compound, symmetry, theory, remark, net magnetic moment [μB/atom], experimental value
HBO2, Pna21, r²SCAN+rVV10, -, 0.00, -
Rh2PrGe2, #139, DFT-PBE, 4f moments left out, 0.00, -
Zr6O, #148, DFT (r2SCAN), -, 0.00, -
NbCl4, #71, DFT-PBE, -, 0.00, -
B1 GdN, -, DFT (r2SCAN), -, 3.50, saturation moment per atom 3.3 μB (0 K)
NiDySb, #216, DFT-PBE, 4f moments left out, 0.00, -
MnNiSe3, #14, r²SCAN+rVV10, -, 0.00, -
marokite-type Mn3O4, -, r²SCAN+U, -, 0.00, "Mn3O4 (spinel, I41/amd): saturation moment per atom 0.2643 μB (single crystal, magnetometry)"
LiBe2BO4, Pmn21, DFT-PBE, -, 0.00, -
Cu2TiZr, #156, DFT-PBE, -, 0.04, -
SnNi2Li, #221, DFT (r2SCAN), -, 0.00, -
Zn4TlAsSe4, #44, r²SCAN+rVV10, -, 0.00, -
MnK4AsCl3, #129, DFT-PBE, -, 0.22, -
RhNbBa2Se6, #164, DFT (r2SCAN), -, 0.00, -
KBrF4, #140, PBE0, -, 0.00, -
TiCs2Br6, #225, r²SCAN+rVV10, -, 0.00, -
HfLi2O3, #71, DFT (r2SCAN), -, 0.00, -
Cs3NiO2(O2)2, C2/c, r²SCAN+U, the magnetic order is undecided, 0.20, -
Cu2CaO4, #88, DFT-PBEsol, -, 0.00, -
GdTaVO6, P21, DFT (r2SCAN), -, 0.00, -
CrFe2Ni, P4/mmm, DFT (r2SCAN), -, 0.47, -
SrTlI3, #161, HSEsol, -, 0.00, -
AgInSe2, R-3m, DFT-PBE, -, 0.00, -
OsMnO4, #12, r²SCAN+U, -, 0.00, -